DFT results

- ScV2Ga4 (space group I4/mmm, No. 139): r2SCAN formation energy per atom -0.5 eV per atom
- TiNi3 (space group I4/mmm, No. 139): OFR2 (remark: doubtful: it includes the strain energy of another functional's geometry) formation energy per atom -0.4 eV per atom [expt.: TiNi3 (P63/mmc): formation enthalpy = -0.3635 eV/atom]
- Ca3Cu2O5 (space group Immm, No. 71): LDA (remark: doubtful: it includes the strain energy of another functional's geometry) formation energy per atom -2.4 eV per atom
- Pt2Li (space group Fd-3m, No. 227): HSE06 formation energy per atom -0.5 eV per atom
- ZrRe3S5Te3 (space group P3m1, No. 156): r2SCAN+D3(BJ) formation energy per atom -0.4 eV per atom
- half-Heusler MnPtSn (space group F-43m, No. 216): HSE06 formation energy per atom -0.6 eV per atom
- TaHfW4 (space group C2/m, No. 12): PET-MAD-S 1.6 (machine-learned potential) formation energy per atom -0.1 eV per atom
- AuSn (space group Immm): PBEsol formation energy per atom -0.1 eV per atom [expt.: AuSn (P63/mmc): formation enthalpy = -30.5 kJ/mol (at 273 K, by metal solution calorimetry)]
- Fe7Si2O12 (space group C2/c, No. 15): PBEsol formation energy per atom -1.5 eV per atom
- Pd4In3 (space group I4/mmm, No. 139): MACE-MPA-0 (machine-learned potential) formation energy per atom -0.4 eV per atom
- Ti4InN2S (space group P-6m2, No. 187): r2SCAN formation energy per atom -1.5 eV per atom
- Ni2Pd4Cu3Sn3 (space group P3m1, No. 156): SevenNet-l3i5 (machine-learned potential) formation energy per atom -0.2 eV per atom
- Au4AlGa (space group Pmc2_1, No. 26): SevenNet-0 (machine-learned potential) formation energy per atom -0.2 eV per atom
- C12H32N2S9 (space group C2): r2SCAN+D3(BJ) formation energy per atom -0.2 eV per atom
- Sn3In6Te11Se (space group Cm, No. 8): r2SCAN+rVV10 formation energy per atom -0.4 eV per atom
- In2Al5P6As (space group R3m, No. 160): r2SCAN formation energy per atom -0.6 eV per atom